Simulation summary

Q: What does PBE0@PBE give for ordered In$_{0.5}$Al$_{0.5}$Sb [#156]?
A: The theoretical minimum direct energy gap is 1.422 eV.

Task: estimate the PBEsol result for IrSi [P63mc].
Answer: mean atomic volume 18.7 Å3/atom
Experiment gives IrSi (Pnma) a volume of 13.99 Å³/atom (diffraction).

Task: estimate the PBE result for BaZrTe$_3$ [#194].
Answer: average DOS within approximately ±0.2 eV of the Fermi level 0.389 states/eV per atom

Q: What does PBEsol give for TiGe$_2$TaO$_6$ [#225] (4 GPa)?
A: The average DOS within approximately ±0.2 eV of the Fermi level is 0.420 states/eV per atom.

Task: estimate the MACE-MPA-0 (machine-learned potential) result for NaNbO$_2$ [#156] (remark: doubtful: it relaxed to a cell whose proportions differ from the given one's by over 8%).
Answer: formation energy from the elements -1.82 eV per atom

Task: estimate the LDA result for L10 NiFe [P4/mmm] (+0.5% uniaxial strain along [100]).
Answer: net magnetic moment μ 1.63 μB/atom
When unstrained Fe0.5Ni0.5 (alloy, Fm-3m) is measured, the saturation moment per atom is 1.56 μB (single crystal, 300 K, disordered, volume magnetization).

Q: What does PBE+SOC give for InNaO [#123]?
A: The average DOS within approximately ±0.2 eV of the Fermi level is 0.222 states/eV per atom and the mean Fermi velocity ⟨v$_F$⟩ is 5.198 10⁵ m/s.

Task: estimate the r²SCAN result for NaV2O5 [Pmmn] (at 12 GPa) (remark: doubtful).
Answer: mean atomic volume 10.1 Å3/atom
As measured, NaV2O5 (Pmmn) at ambient pressure has a volume of 12.25 Å³/atom (295 K, diffraction).